Calculated properties

Within HSE06@PBE, GaAlN2 (P3m1) (P3m1 order with 33% unlike pairs) is found to have a theoretical band gap of 4.1 eV.
Within PET-OMAD-S (machine-learned potential), Ga3AlN2Sb2 (Pmm2) is found to have a lowest zone-center optical phonon frequency (negative if imaginary) of 40.23 1/cm.
Within PBE, cubic LiAg2Al (Fm-3m) is found to have a volume of 16 Å³/atom. When LiAg2Al (Fm-3m) is measured, the volume is 15.74 Å³/atom (diffraction).
Ba2PbSnO6 (Fm-3m) was studied in PBEsol, where its mass per unit volume equals 7.786 g/cm3, its nearest-neighbor distance averaged over all atoms equals 2.248 Å, its lattice parameter along the a axis equals 8.407 Å and its ⟨d⟩ from the Sn site to its 6 NNs equals 2.055 Å.
Ni3In2Sb2 (Cm) (+3% biaxial strain in the (010) plane) was studied in r2SCAN, where its DOS within ~0.2 eV of EF equals 0.422 states/eV per atom.
rhombohedral Ba2CuB6O12 (R-3) was studied in rev-vdW-DF2 (remark: doubtful: it includes the strain energy of another functional's geometry), where its E_form equals -2.6 eV atom⁻¹.
monoclinic GaAl2N3 (Cm) (Cm configuration, 44% heteroatomic pairs) was studied in PBE+D3, where its theoretical lowest direct band-gap energy E_dir equals 3.217 eV. As measured, GaAl2N3 (alloy, P63mc) has a band gap of 4.87 eV (film, optical transmittance and reflectance).
Within PET-OMAD-S (machine-learned potential), trigonal GaYN2 (P3m1) is found to have a c44 of 30.39 GPa, a polycrystalline Poisson's ratio ν (Hill average) of 0.376, a vL (polycrystal) of 5.794 km s⁻¹, a transverse wave speed cT in a polycrystalline solid of 2.582 km s⁻¹ and a θD from the mean sound velocity of 354.6 K.
Ga3P2As (P-4m2) (+0.75% uniaxial strain along [100]) was studied in PBE, where its theoretical band gap equals 1.3 eV.
hexagonal Ni2In (P6_3/mmc) was studied in WC, where its E_form equals 0.0 eV atom⁻¹.
monoclinic Ti3NiSi4 (Pm) was studied in PBEsol, where its minimum distance from Si to its nearest neighbors equals 2.274 Å and its distance from silicon to the furthest atom in its first coordination sphere equals 3.036 Å.
Within rVV10, rhombohedral AlB3N4 (R3m) (under 0.5 GPa) is found to have a volume strain εV of -1.613 %.